1. Rh2PtSn (space group R-3m, No. 166), (10-11) facet: DFT (r2SCAN) work function 4.8 eV
2. SrMnGe (space group P4/nmm, No. 129): r2SCAN+rVV10 volume 24 Å³ per atom [experiment: volume = 24.26 Å³/atom (diffraction)]
3. Mg14CdPb (space group P-3m1): DFT (r2SCAN) net magnetic moment 0.0 μB per atom
4. Zr2PTe2 (space group P-3c1): a learned potential, on a structure that the potential relaxed and DFT didn't volume by a learned potential, on a structure that it relaxed and DFT didn't 25.35 Å³ per atom, formation energy by a learned potential, on a structure that it relaxed and DFT didn't -1.238 eV per atom, energy above rivals by a learned potential, on a structure that it relaxed and DFT didn't 16 meV per atom
5. oP10-chromium tetraboride: DFT (r2SCAN) formation energy -0.3 eV per atom
6. Mg2NiRhAs2 (space group Pmn21, No. 31), (120) facet, NSP calculation: DFT (r2SCAN) surface energy 0.8 J/m²
7. Li2Sr4(O2)5 (space group P21/c): DFT (r2SCAN) volume 13 Å³ per atom
8. CuCd15Ge15BiAs32 (space group P-4, No. 81): HSEsol computed band gap 0.4 eV
9. Mg2HfSn2Se8 (space group P212121, No. 19), (100) facet: r2SCAN+rVV10 surface energy 0.3 J/m²
10. Th3PaC4 (space group P4/mmm, No. 123), (001) facet: r2SCAN+rVV10 surface energy 1.1 J/m²
11. CaIn2SnN4 (space group Pmn21): r2SCAN+rVV10 formation energy -0.4 eV per atom
12. ZnRhTe (space group P-3m1): r2SCAN+D4 bulk modulus 75 GPa